DFT results

crystal, symmetry, case, theory, result, observed
zinc-blende ZnO, -, +3% (111) biaxial strain, GW (G0W0@PBE), computed band gap 1.6 eV, "unstrained ZnO (zinc blende, F-43m): band gap = 3.27 eV"
lanthanum disilicide, I4/mmm, -, PBEsol, volume 24 Å³ per atom, -
fcc palladium, -, -1.2% uniaxial strain parallel to [001], MEAM (force field), "energy relative to the unstrained cell 0.540 meV/atom; uniaxial stress, positive in tension -0.963 GPa", -
3C-carborundum, -, at 20 GPa, GFN1-xTB (tight binding), volume 10 Å³ per atom, SiC (F-43m) at ambient pressure: volume = 10.35 Å³/atom (diffraction)